Calculated properties

Formula & Symmetry & Case & Method & Remark & Result & measured \\
\hline
Al$_3$InP$_4$ & Pm & - & PBEsol & doubtful & CBM effective mass 0.32 mₑ & - \\
AgCdCuSe$_4$Sn & I$\bar{4}$ & - & PET-OMat-S (machine-learned potential) & - & arithmetic mean of the Voigt and Reuss shear moduli 16.73 GPa; Young's modulus (Voigt–Reuss–Hill average) 45.03 GPa; c$_{11}$ 60.61 GPa; c$_{12}$ 39.86 GPa; c$_{13}$ 43.43 GPa; c$_{33}$ 65.25 GPa & - \\
Rb2AuI & R3m & - & PET-OMat-S (machine-learned potential) & - & c$_{44}$ 5.93 GPa; Hill-averaged Poisson ratio 0.299; longitudinal wave velocity of the polycrystalline aggregate 1.896 km/s; polycrystalline shear wave velocity 1.015 km/s; Debye temperature from elastic constants 92.22 K & - \\
CdSnTe$_2$ & P3m1 & - & LDA & - & theoretical lowest direct bandgap 0.916 eV & - \\
Ba$_3$GeO$_5$ & P$\bar{4}$3m & - & MACE-MPA-0 (machine-learned potential) & - & compression modulus 68 GPa & - \\
PdPt$_5$ & Cmmm & [001]–[100] shear strain: +3% & r2SCAN & - & average DOS within approximately ±0.2 eV of the Fermi level 1.684 states/eV per atom; elastic strain energy 2.886 meV atom⁻¹; stress in shear 2.104 GPa & - \\
Al$_3$CuLa$_2$ & P3m1 & - & MACE-MPA-0 (machine-learned potential) & - & frequency of the lowest Γ-point optical mode (negative values denote imaginary frequencies) 37.75 cm-1 & - \\
CaLaZn & Cm & - & LDA & - & average DOS within approximately ±0.4 eV of the Fermi level 1.034 states/eV per atom & - \\
Ca$_2$P$_2$Sr & P$\bar{3}$m1 & - & HSE06 & - & heat of formation -1.24 eV atom⁻¹ & - \\
Mo$_3$Se$_8$Sn & R$\bar{3}$ & - & MACE-MPA-0 (machine-learned potential) & - & mean atomic volume 21.0 A^3/atom & - \\
Pt2CuAl & P4/mmm & - & vdW-DF-cx & - & theoretical band-gap energy 0.00 eV & - \\
CaO$_6$Ta$_2$ & C2/m & - & r2SCAN & - & lattice parameter a 9.977 Å; b 3.817 Å; length of lattice vector c 7.241 Å; crystallographic density D$_x$ 6.680 g/cm3; average nearest-neighbour interatomic distance 1.923 Å; lattice parameter β (conventional cell) 116.1 ° & - \\
BaYF5 & P4/mmm & - & PBEsol & - & static relative permittivity 13.4 & - \\
GaGeMg$_4$Pt$_2$ & P$\bar{6}$m2 & - & r²SCAN-L & - & average DOS within approximately ±0.2 eV of the Fermi level 0.161 states/eV per atom & - \\
Se$_3$Y$_2$ & R$\bar{3}$c & - & HSE06 & - & theoretical lowest direct bandgap 3.127 eV; orientationally averaged effective hole mass (harmonic average) 0.454 mₑ; arithmetic mean of the Voigt and Reuss shear moduli 23.37 GPa; Young's modulus (Voigt–Reuss–Hill average) 62.43 GPa; c$_{11}$ 93.50 GPa; c$_{12}$ 53.24 GPa & - \\
MgS$_2$Te$_2$Zn$_3$ & C2 & +1.6% axial strain in the [100] direction & PBEsol & - & mean atomic volume 24.3 A^3/atom & - \\
AuCsSeTeZn & C2/m & - & PET-MAD-S 1.6 (machine-learned potential) & - & polycrystalline shear wave velocity 1.149 km/s; Debye temperature from elastic constants 120.5 K & - \\
C$_2$N$_4$Si & Pn$\bar{3}$m & - & vdW-DF3-opt2 & - & frequency of the lowest Γ-point optical mode (negative values denote imaginary frequencies) -91.04 cm-1 & - \\
Nb$_4$Rh$_4$SbSn$_3$ & P$\bar{4}$3m & biaxial ε$_∥$ = +0.5%, (111) plane & PET-OMat-S (machine-learned potential) & - & frequency of the lowest Γ-point optical mode (negative values denote imaginary frequencies) 93.29 cm-1 & - \\
YLu3Sb2Te2 & Cm & - & r2SCAN & without LO-TO splitting & maximum zone-center phonon frequency (no LO-TO splitting) 171 cm-1 & - \\
ClI$_2$Li$_3$ & Imm2 & biaxial ε$_∥$ = +1.5%, (001) plane & PET-OMat-S+D3(BJ) (machine-learned potential) & - & elastic strain energy 0.426 meV atom⁻¹; average in-plane normal stress (+ tensile, − compressive) 0.167 GPa & - \\
PdPtRuW & Pmmm & - & r2SCAN & - & crystallographic density D$_x$ 16.58 g/cm3; average nearest-neighbour interatomic distance 2.700 Å; lattice parameter a 3.789 Å; b 3.847 Å; length of lattice vector c 4.030 Å; avg. NN distance at the W site (12 neighbors) 2.750 Å & - \\
orthorhombic OsB2 & Pmmn & +2% biaxial strain in the (001) plane & TPSS & - & mean atomic volume 9.4 A^3/atom & unstrained OsB2 (Pmmn): volume = 9.14 Å³/atom (diffraction) \\
As$_2$Sc$_3$Se & Immm & - & r2SCAN & - & crystallographic density D$_x$ 4.920 g/cm3; average nearest-neighbour interatomic distance 2.703 Å; lattice parameter a 3.866 Å; b 5.464 Å; length of lattice vector c 11.62 Å; avg. NN distance at the As site (6 neighbors) 2.716 Å & - \\
W4S3Se5 & P3m1 & +2.4% biaxial strain in the (0001) plane & r²SCAN+D3(BJ) & without LO-TO splitting & maximum zone-center phonon frequency (no LO-TO splitting) 411 cm-1 & - \\
AgAuBaGeSn & C2 & - & HSE06 & - & frequency of the lowest Γ-point optical mode (negative values denote imaginary frequencies) 20.63 cm-1 & - \\
Mg2CoZn2Ag & C2/m & - & r²SCAN+rVV10 & - & theoretical band-gap energy 0.00 eV & - \\
Li2PtO3 & C2/m & - & HSE06 & - & theoretical band-gap energy 3.74 eV & band gap = 2.3 eV (UV-visible reflectance) \\
Cu$_2$Pd & C2/m & +2.4% axial strain in the [100] direction & HSE06 & - & average DOS within approximately ±0.2 eV of the Fermi level 0.225 states/eV per atom; elastic strain energy 2.056 meV atom⁻¹; uniaxial normal stress (compression negative) 2.056 GPa & - \\
AlLa$_2$Zn$_3$ & Cm & - & HSE06 & - & mean atomic volume 23.1 A^3/atom & - \\
AlAs$_2$Ga$_2$P & P3m1 & - & PBEsol & - & c$_{13}$ 36.94 GPa; c$_{33}$ 151.4 GPa; c$_{44}$ 38.98 GPa; Hill-averaged Poisson ratio 0.254; Vickers hardness (empirical model) 6.722 GPa; longitudinal wave velocity of the polycrystalline aggregate 5.542 km/s & - \\
antiperovskite InNSc$_3$ & - & -3% axial strain in the [111] direction & PET-MAD-S 1.6 (machine-learned potential) & without LO-TO splitting & maximum zone-center phonon frequency (no LO-TO splitting) 467 cm-1 & - \\